Simulation summary

At the WC level, a substitutional Cl impurity at the Ga site (ClGa) (next to 2 Ge) in Ga13Ge2 in R-3m (1 in every 26 substituted) (remark: doubtful) shows a density of states within about 0.4 eV of the Fermi energy of 0.260 states/eV per atom.
At the DFT-PBE level, the (100) surface of MgSiO3 in C2/m (15.6 Å film) shows a surface energy γ of 0.92 J/m².
At the DFT-PBE level, AuCu2AsSeS3 in Cm shows a cell volume per atom of 21.0 Å^3/atom.
At the DFT-r2SCAN level, FeNi3(100) surface in Pmmn (film thickness 4.0 Å) shows a calculated band-gap energy of 0.00 eV.
At the r²SCAN+rVV10 level, the neutral O self-interstitial (O_i) in NbO2 in I41/a (24-site supercell) (remark: doubtful: the moment doesn't fit the electron count, so bands are partly filled on this k-mesh) shows a calculated width of the largest electronic gap close to EF of 1.582 eV and a calculated occupied-unoccupied gap of 0.000 eV. Experimentally, NbO2 (distorted rutile, body-centred tetragonal, I41/a) has a band gap of 0.88 eV (film, resistance versus temperature).
According to GFN1-xTB (tight binding), a substitutional W impurity at the Mo site (WMo) in 2H-MoS2 (1 in every 8 substituted) (remark: doubtful: it relaxed to a cell whose proportions differ from the given one's by over 8%) has a calculated width of the largest electronic gap close to EF of 1.071 eV and a calculated occupied-unoccupied gap of 1.071 eV.
At the DFT (LDA) level, a freestanding sheet of HfSe4Ta shows a density of states within about 0.4 eV of the Fermi energy of 0.382 states/eV per atom.
At the DFT-PBEsol level, CuSbSr(11-20) surface in P63/mmc (film thickness 8.9 Å) shows a calculated band-gap energy of 0.79 eV.
At the DFT (LDA) level, the (10-10) surface of wurtzite AlN in P63mc (5.4 Å film) shows a calculated band-gap energy of 2.66 eV. As measured, bulk AlN (adamantine, P63mc) has a band gap of 6.2 eV (300 K).
According to HSE06@PBE, a freestanding sheet of BiInSe2Te in R3m (2-layer stack) (remark: doubtful) has an electron affinity of 4.67 eV.
At the DFT-r2SCAN level, Ba3SrZr2O8 in Amm2 shows a cell volume per atom of 16.6 Å^3/atom.
At the HSE06@PBE level, corundum-type In2S3(10-11) surface (film thickness 11.0 Å) shows an electron affinity of 5.33 eV.
According to DFT-r2SCAN, N substituting for O in NaReO4 in I41/a (6.25% N) has a unit-cell edge length a of 5.326 angstrom, a lattice constant c of 11.67 angstrom, an average nearest-neighbor distance at the doped site of 1.799 angstrom and a volume change per atom of 0.387 %.
According to PBE+D3(BJ), a substitutional In impurity at the Sn site (InSn) in S2Se2SnTi in P3m1 (1 in every 4 substituted) has a substitutional energy of 0.43 eV.
At the optB86b-vdW level, a freestanding sheet of O2PbSn in P4/nmm (4-layer stack) shows a calculated band-gap energy of 0.85 eV.
According to MACE-MPA-0 (machine-learned potential), GeHfMg2O6 in Cm (remark: doubtful: it relaxed to a cell whose proportions differ from the given one's by over 8%) has a formation energy per atom of -2.71 eV/atom.
At the revPBE level, a substitutional In impurity at the Pd site (InPd) (9-fold site) in Ge2IrNiPd2 in P4/nmm (with 12.5% indium) shows a density of states within about 0.4 eV of the Fermi energy of 0.354 states/eV per atom.
At the DFT-PBE level, KLiNb2O6 in R3 (remark: doubtful: it includes the strain energy of another functional's geometry) shows a formation energy per atom of -2.52 eV/atom.
According to DFT-PBEsol, L12 Au3Cu has a unit-cell edge length a of 3.973 angstrom, a crystallographic density Dx of 17.33 g/cm3, a mean nearest-neighbour distance of 2.809 angstrom and a smallest interatomic separation of 2.809 angstrom. Experimentally, it has a = 3.985 Å (cP4).
At the vdW-DF-cx level, Co2Fe in Cmcm shows a density of states within about 0.2 eV of the Fermi energy of 1.296 states/eV per atom, a spin polarization near the Fermi level of -15.40 % and a largest local magnetic moment (spin contribution) of 2.212 μ_B.
At the DFT-PBEsol level, the (001) surface of MnP-type NiSi in Pnma (8.3 Å film) shows a surface energy γ of 2.11 J/m².
At the DFT-PBEsol level, Ga5InN6(10-10) surface in P31m (film thickness 9.7 Å) shows a surface energy γ of 1.77 J/m².
At the DFT-PBEsol level, Al3CoTi2 in P4mm shows a lowest Γ-point phonon frequency excluding acoustic modes (imaginary reported as negative) of 119.4 cm-1.
At the optB88-vdW level, the (010) surface of Pb4SnS3Te2 in I4mm (9.3 Å film) shows a VBM depth below vacuum of 4.16 eV.